Simulation summary

crystal  symmetry  case  method  remark  result  measured
orthorhombic BaO8Cl2  Fddd  substitutional P impurity at the O site (P(O)) (2-fold site), 1 in 32  DSH  doubtful  theoretical largest energy gap near the Fermi level 4.396 eV  -
Ba2LaRuO6  P-1  Lu substituting for Ba, 1 in 6  HSE06  not the ground state; doubtful  theoretical largest energy gap near the Fermi level 0.832 eV  -
orthorhombic Zn6SSe5  Pmm2  neutral Se vacancy (V(Se)) (site 1 of 3), 24-atom cell  HSE06  -  theoretical largest energy gap near the Fermi level 2.066 eV; theoretical HOMO-LUMO energy gap ΔE_HL 2.066 eV  -
Cs2NbSBr5  I4mm  neutral Br-on-S antisite, 36-atom cell  LDA  -  theoretical largest energy gap near the Fermi level 1.181 eV; theoretical HOMO-LUMO energy gap ΔE_HL 0.000 eV  -
cubic barium ferroniobate  Fm-3m  substitutional S impurity at the O site (S(O)), 1 in 24  CAM-B3LYP  not the ground state  theoretical largest energy gap near the Fermi level 5.218 eV; theoretical HOMO-LUMO energy gap ΔE_HL 5.218 eV; net spin magnetic moment per cell 20 Bohr magnetons; highest spin moment of any atom 4.126 Bohr magnetons  -
tetragonal TiSi4C5  I-4  neutral antisite Si on the C sublattice (Si(C)) (next to 4 Si), 40-atom cell  DD-RSH-CAM  -  theoretical largest energy gap near the Fermi level 1.881 eV; theoretical HOMO-LUMO energy gap ΔE_HL 1.881 eV  -
GaAlBN3  Cmc21  neutral N interstitial, 24-atom cell  HSE06  -  theoretical largest energy gap near the Fermi level 2.380 eV; theoretical HOMO-LUMO energy gap ΔE_HL 1.919 eV; net spin magnetic moment per cell 1 Bohr magnetons; highest spin moment of any atom 0.243 Bohr magnetons  -
Ba2Cu2Cd2S5  C2/m  Ni substituting for Cu, 1 in 6  HSE06  -  theoretical largest energy gap near the Fermi level 2.270 eV; theoretical HOMO-LUMO energy gap ΔE_HL 2.270 eV; net spin magnetic moment per cell 1 Bohr magnetons; highest spin moment of any atom 0.889 Bohr magnetons  undoped Ba2Cu2Cd2S5 (C2/m): band gap = 2.21 eV (UV-vis diffuse reflectance)
monoclinic Ba2LaNbO6  C2/m  substitutional Sn impurity at the Nb site (Sn(Nb)), 25% Sn  HSE06  -  theoretical largest energy gap near the Fermi level 4.184 eV; theoretical HOMO-LUMO energy gap ΔE_HL 0.000 eV; net spin magnetic moment per cell 1 Bohr magnetons; highest spin moment of any atom 0.134 Bohr magnetons  -
cubic Ca6TiO8  Fm-3m  neutral Ca vacancy (V(Ca)), 30-atom cell  HSE06  -  theoretical largest energy gap near the Fermi level 3.481 eV; theoretical HOMO-LUMO energy gap ΔE_HL 0.447 eV; net spin magnetic moment per cell 2 Bohr magnetons; highest spin moment of any atom 0.439 Bohr magnetons  -
trigonal LaAgCdP2  P3m1  -  DD-r2SCANH  -  theoretical largest energy gap near the Fermi level 1.329 eV; theoretical HOMO-LUMO energy gap ΔE_HL 1.329 eV  -
PbZn3S4  P-43m  In substituting for Pb, 1 in 4  r2SCAN  -  theoretical largest energy gap near the Fermi level 1.019 eV; theoretical HOMO-LUMO energy gap ΔE_HL 0.000 eV  -
Ba2VN3  Cmcm  P substituting for N (6-fold site), 1 in 18  DD-RSH-CAM  -  theoretical largest energy gap near the Fermi level 2.429 eV; theoretical HOMO-LUMO energy gap ΔE_HL 2.429 eV  -
rhombohedral TiVO3  R3c  -  HSE06  -  theoretical largest energy gap near the Fermi level 1.037 eV; theoretical HOMO-LUMO energy gap ΔE_HL 1.037 eV; highest spin moment of any atom 2.298 Bohr magnetons  -
Sr4GeSeI2  P2/m  neutral Ge vacancy, 32-atom cell  r2SCAN+D3(BJ)-ATM  -  theoretical largest energy gap near the Fermi level 0.443 eV; theoretical HOMO-LUMO energy gap ΔE_HL 0.000 eV  -
monoclinic Ge7Si5  Pm  neutral antisite Si on the Ge sublattice (Si(Ge)) (site 3 of 7), 24-atom cell  TASK  -  theoretical largest energy gap near the Fermi level 1.043 eV; theoretical HOMO-LUMO energy gap ΔE_HL 1.043 eV  -